DFT results

Q: What does GGA-PBEsol give for NbFeCo3Cu3 (space group P-4m2, No. 115)?
A: The total magnetic moment per atom is 0.57 μB/atom.

Task: estimate the PET-MAD-S 1.6 (machine-learned potential) result for TiNb2N3 (space group C2/c, No. 15).
Answer: highest zone-center phonon frequency of the computed cell 572.5 cm⁻¹ and ΔE relative to the C2/m configuration 8.142 meV/atom

Task: estimate the HSE result for YSc4N5 (space group I4/m, No. 87).
Answer: calculated electronic band gap 0.99 eV

Task: estimate the PBE+U result for Gd2CrSbO7 (space group Imma).
Answer: cell length a 7.330 Å, length of lattice vector b 7.398 Å and lattice parameter c 10.36 Å

Task: estimate the GW (G0W0 from PBE) result for ordered GeS0.5Se0.5 (space group Pmn2_1, No. 31).
Answer: calculated direct band gap 1.422 eV
As measured, GeS0.5Se0.5 (alloy, Pnma) has a smallest direct gap of 1.38 eV (polarised absorption and photoreflectance).

Q: What does GGA-PBE give for Re4Ni8Ga3Ge (space group R-3m, No. 166)?
A: The cell volume per atom is 12.8 Å3/atom.

Q: What does GGA-PBEsol give for PbSi2N4 (space group Imma, No. 74)?
A: The Hill shear modulus is 144.2 GPa, the modulus of elasticity (Hill average) is 355.3 GPa, the Poisson's ratio (Voigt–Reuss–Hill average) is 0.232, the aggregate compressional wave velocity V_P is 7.570 km/s, the transverse elastic wave velocity in the polycrystal is 4.474 km/s and the Debye temperature from elastic wave velocities is 673.6 K.

Task: estimate the GGA-PBE result for Ba2TiSnO6 (space group Pmm2) (-1.6% uniaxial strain along [001]).
Answer: cell volume per atom 13.9 Å3/atom